First-principles data

Ta2WSi2 (P4/mbm) by r2SCAN meta-GGA → cell length a 6.545 angstrom, c-axis lattice parameter 3.536 angstrom, ρ 13.20 g/cc, avg. NN distance rNN 2.506 angstrom
Al5P3AsSb (R3m) by r2SCAN meta-GGA → cell length a 3.995 angstrom, c-axis lattice parameter 49.12 angstrom, ρ 3.115 g/cc, avg. NN distance rNN 2.412 angstrom
Rh2In3 (P-3m1), -0.8% uniaxial strain along [0001] by r2SCAN meta-GGA → cell length a 4.498 angstrom, c-axis lattice parameter 5.450 angstrom, ρ 9.569 g/cc, avg. NN distance rNN 2.712 angstrom, smallest first-neighbour distance of indium 2.710 angstrom, longest In bond length in the first coordination shell 3.231 angstrom
α′-Ga2S3 (Cc), -1.2% biaxial strain in the (001) plane by r2SCAN meta-GGA → cell length a 11.12 angstrom, b 6.380 angstrom, c-axis lattice parameter 7.061 angstrom, ρ 3.634 g/cc, strain perpendicular to the (001) plane 0.399 %; vs experiment: Ga2S3 (Cc): a = 11.121, b = 6.409, c = 7.012 Å (powder, synchrotron X-ray diffraction, on the paper's own axes); unstrained Ga2S3 (Cc): density = 3.7 g/cm³